Within PBEsol with the coupling to phonons, cubic Laves phase HfW$_{2}$ is found to have a Sommerfeld coefficient γ of 3.51 mJ/(mol K²). Li$_{3}$BeTeCl$_{3}$ (R3m) was studied in r2SCAN+rVV10, where its volume equals 20.1 Å³ per atom. NaIn$_{2}$AlTe$_{4}$ (I222) was studied in r2SCAN+rVV10, where its static dielectric constant equals 39.1. delafossite LuAgO2 (R-3m) was studied in DD-r2SCANH with spin-orbit coupling, where its calculated band gap equals 4.12 eV. Within r2SCAN, ThHfTiO6 (Cm) is found to have a formation energy of -3.73 eV per atom. Pd$_{3}$Bi$_{2}$Se$_{2}$ (C2/m) was studied in r2SCAN+rVV10, where its net magnetic moment equals 0.00 μB per atom. Within HSE06, K$_{2}$TeS$_{2}$ (Imm2) is found to have a calculated least direct gap of 1.75 eV. Within r2SCAN, Pt$_{2}$Ga$_{3}$ (P$\bar{3}$m1) is found to have a resistivity at 300 K of 22.3 μΩ cm. Within r2SCAN, PdHgPb (F-43m) is found to have a volume of 23.7 Å³ per atom. CeAuIn (F$\bar{4}$3m) was studied in r2SCAN, where its largest atomic moment equals 0.90 μB and its size of the spin polarisation at Fermi level equals 0.0 %. barium hexafluoropalladate (R$\bar{3}$) was studied in r2SCAN, where its density equals 5.28 g/cm³, its energy above competing phases equals -199 meV/atom and its cohesive energy equals 4.05 eV/atom. Within r2SCAN+rVV10, LiRaCl$_{3}$ (Pm$\bar{3}$m) is found to have a formation energy of -2.63 eV per atom. Within r2SCAN, YbPd$_{3}$B (Pm$\bar{3}$m) is found to have a largest atomic moment of 0.36 μB, a magnetisation of 0.00 T, a size of the spin polarisation at Fermi level of 0.0 % and a lead of parallel spins over the best other order of -19 meV per magnetic atom. mercury polonide (Fm$\bar{3}$m) was studied in linear response in PBEsol, with spin-orbit coupling, where its electron-phonon coupling λ, with spin-orbit coupling equals 1.09. tin selenide (Pmn2$_{1}$) was studied in HSE06, where its calculated band gap equals 0.98 eV. Measurements on SnSe (orthorhombic GeS type, Pnma) find a band gap of 0.9 eV. Within r2SCAN+rVV10, BaTl$_{2}$Bi$_{2}$ (P6$_{3}$/mmc) is found to have a net magnetic moment of 0.00 μB per atom. Within HSE06, beta-NaFeO2-type lithium indium diselenide is found to have a calculated band gap of 2.66 eV. In the lab, it shows a band gap of 2.83 eV (298 K). Cu$_{3}$AlO$_{2}$ (P$\bar{3}$m1) was studied in rev-vdW-DF2, where its formation energy equals -1.39 eV per atom. LaMg$_{2}$InTe$_{4}$ (R3m) was studied in r2SCAN+rVV10, where its net magnetic moment equals 0.00 μB per atom. CaCu$_{4}$Al$_{8}$ (I4/mmm) was studied in r2SCAN+rVV10, where its highest plasma frequency of any direction equals 4.53 eV and its difference between the highest and the lowest plasma frequency equals 0.08 eV. IrBe$_{2}$ (I4/mmm) was studied in PBEsol, where its net magnetic moment equals 0.00 μB per atom. Within an optimally tuned hybrid (PBE-based), MgHgO2 (P63/mmc) is found to have a tuned share of exact exchange at short range of 25.9 % and a spread of the Wannier function that it's tuned on of 0.93 Å². NaSrMoN$_{3}$ (Cc) was studied in BEEF-vdW, where its volume equals 17.7 Å³ per atom. Within r2SCAN, Sr$_{2}$Zn$_{5}$Si$_{3}$ (P4mm) is found to have a volume of 19.1 Å³ per atom. Within r2SCAN, HfTiOs$_{2}$ (Fm$\bar{3}$m) is found to have a volume of 15.9 Å³ per atom. Ir$_{2}$Al$_{2}$Ge (P$\bar{3}$m1) was studied in r2SCAN, where its formation energy equals -0.64 eV per atom. Within r2SCAN+rVV10, PdTa$_{2}$S$_{6}$ (C2/m) is found to have a spin polarisation of the current, negative for the minority spin of 0.0 %, a root-mean-square Fermi velocity of 2.56 10⁵ m/s, a lowest plasma frequency of any direction of 0.16 eV, a resistivity times mean free path of 227.5 10⁻¹⁶ Ω m², a resistivity times mean free path, along the best axis of 91.7 10⁻¹⁶ Ω m² and a highest plasma frequency of 1.30 eV. Zr$_{2}$HS$_{3}$Cl$_{3}$ (Cm) was studied in r2SCAN+rVV10, where its density equals 3.00 g/cm³ and its cohesive energy equals 4.68 eV/atom. CdSnSCl2 (Cmcm) was studied in r2SCAN, where its density equals 4.31 g/cm³, its energy above competing phases equals -9 meV/atom and its cohesive energy equals 3.01 eV/atom. Measurements on CdSnSCl2 (orthorhombic) find a density of 4.491 g/cm³ (calculated from X-ray cell). 1H-CaAlSi (P-6m2) was studied in r2SCAN, where its least plasma energy over polarisations equals 3.56 eV, its share of sunlight that a flat surface absorbs equals 55 %, its plasmonic quality −ε1/ε2 at 532 nm equals 0.00, its reflectance at 532 nm equals 43 %, its transmittance of daylight through a film 10 nm thick equals 43 % and its contrast of the reflectance between polarisations at 532 nm equals 4 points. Within r2SCAN, FeSi-type PtGa is found to have a width of the hyperbolic range of photon energy of 0.00 eV, a chroma C* of 7, a lightness L* of 77, a redness a* of -7, a yellowness b* of 0.00 and a least plasma energy over polarisations of 3.30 eV. Within GW (G₀W₀@r2SCAN), KCdAs3O6 (P3) is found to have a calculated band gap of 4.08 eV.